{"compound": "Gd2NiZn3", "space_group": "Pmm2", "method": "GGA-PBEsol", "net magnetization [μB per atom]": 2.40}
{"compound": "C5H5Cl3Ti", "space_group": "P21/m", "method": "r2SCAN+D3(BJ)", "length of lattice vector a [Å]": 6.515, "unit-cell parameter b [Å]": 10.38, "lattice constant c [Å]": 6.544, "density ρ [g/cc]": 1.849, "avg. NN distance rNN [Å]": 1.409, "conventional-cell β [deg]": 117.1, "measured": "a = 6.589, b = 10.395, c = 6.69 Å (296 K, X-ray diffraction, on the paper's own axes)"}
{"compound": "ZnInBiTe", "space_group": "R3m", "method": "HSE", "electronic DOS in a window of about ±0.2 eV centered on the Fermi energy [states/eV per atom]": 0.016}
{"compound": "NaNCO", "space_group": "R3m", "method": "GW (G₀W₀@r2SCAN)", "computed smallest valence-to-conduction band gap at the same k-point [eV]": 8.142}
{"compound": "Ti2Si2O7", "space_group": "C2/m", "system": "+1.5% uniaxial strain along [010]", "method": "GGA-PBEsol", "net magnetization [μB per atom]": 0.18}
{"compound": "MnCoGe", "space_group": "P63/mmc", "system": "-2.25% uniaxial strain along [11-20]", "method": "GGA-PBEsol", "lattice constant c [Å]": 5.035, "density ρ [g/cc]": 8.886, "avg. NN distance rNN [Å]": 2.372, "shortest Co nearest-neighbour distance [Å]": 2.299, "maximum first-shell bond length around cobalt [Å]": 2.665, "mean lateral strain ε_lat [%]": 0.724, "measured": "unstrained MnCoGe (P63/mmc): a = 4.067, c = 5.284 Å (neutron diffraction)"}
{"compound": "KNaMnH6", "space_group": "P42/mmc", "method": "AM05", "remark": "doubtful: it includes the strain energy of another functional's geometry", "formation energy from the elements [eV atom⁻¹]": -0.08}
{"compound": "GeBi2S2Te2", "space_group": "Pmm2", "system": "at 2 GPa", "method": "HSE", "volume per atom [Å^3/atom]": 28.7}
{"compound": "ordered Cd0.6Hg0.4Se", "space_group": "Imm2", "method": "r2SCAN0", "computed smallest valence-to-conduction band gap at the same k-point [eV]": 1.541}
{"compound": "Pt2FeNi2Si2", "space_group": "C2/m", "system": "spins parallel", "method": "r²SCAN", "remark": "doubtful", "volume per atom [Å^3/atom]": 12.7}
{"compound": "SrMnSeO6", "space_group": "P312", "method": "r²SCAN", "computed E_gap [eV]": 1.73}
{"compound": "CdTiSeO6", "space_group": "P-31c", "method": "HSE", "computed smallest valence-to-conduction band gap at the same k-point [eV]": 3.757}
{"compound": "La2Au6In", "space_group": "Fm-3m", "method": "HSE12", "remark": "doubtful", "electronic DOS in a window of about ±0.2 eV centered on the Fermi energy [states/eV per atom]": 0.385}
{"compound": "SiO2", "space_group": "C2/m", "method": "HSE", "formation energy from the elements [eV atom⁻¹]": -2.75, "measured": "SiO2 (alpha, P3121): formation enthalpy -910.94 kJ/mol, or -3.1471 eV/atom (298 K)"}
{"compound": "MnNi2In3", "space_group": "P4/mmm", "system": "at 4.5 GPa", "method": "HSE", "volume per atom [Å^3/atom]": 15.9}
{"compound": "Mg2Zn5S5Se2", "space_group": "Cm", "method": "HSE", "computed E_gap [eV]": 3.12}